Crystal & Symmetry & Method & Result & experimental value \\
\hline
face-centered cubic Rh & - & MACE-MPA-0 (machine-learned potential) & Hill-averaged shear modulus GH 149.2 GPa; aggregate Young's modulus Y (VRH) 383.6 GPa; elastic stiffness c11 441.1 GPa; elastic stiffness c12 225.9 GPa; elastic stiffness c44 185.8 GPa; VRH Poisson's ratio 0.285 & shear modulus = 154.2 GPa (single crystal, Voigt average of elastic constants measured at room temperature), Young's modulus = 378 GPa, C11 = 413 GPa (single crystal), C12 = 194 GPa (fcc, 300 K), C44 = 184 GPa (fcc, 300 K), Poisson's ratio = 0.27 \\
fluorite ZrO₂ & - & r2SCAN & Hill-averaged shear modulus GH 115.8 GPa; aggregate Young's modulus Y (VRH) 302.0 GPa; elastic stiffness c11 564.4 GPa; elastic stiffness c12 103.5 GPa; elastic stiffness c44 70.19 GPa & Young's modulus = 200 GPa (cubic, ceramic, 293 K), C11 = 410 GPa (cubic, single crystal), C12 = 110 GPa (cubic, single crystal, Y2O3-stabilised, 4-20 wt% Y2O3), C44 = 60 GPa (cubic, single crystal); ZrO2 (monoclinic, P21/c): shear modulus = 97 GPa (polycrystal, extrapolated to zero porosity) \\
W2SSe3 & P3m1 & rev-vdW-DF2 & Hill-averaged shear modulus GH 39.52 GPa; aggregate Young's modulus Y (VRH) 94.87 GPa; elastic stiffness c11 204.3 GPa; elastic stiffness c12 41.32 GPa; elastic stiffness c13 11.29 GPa & - \\
Co4Pd & R-3m & EAM (force field) & Hill-averaged shear modulus GH 59.05 GPa; aggregate Young's modulus Y (VRH) 159.5 GPa; elastic stiffness c11 275.4 GPa; elastic stiffness c12 135.6 GPa; elastic stiffness c13 118.6 GPa; elastic stiffness c33 301.9 GPa & - \\